First-principles data

1. CaZn₂Ge₂ (Fmmm): HSE06 volume 19.6 Å³/atom; vs lab value: CaZn2Ge2 (I4/mmm): volume 19.23 Å³/atom (diffraction)
2. InAl₄N₅ (Imm2): PBEsol (remark: doubtful) hole mass (harmonic mean over directions) 1.084 m_e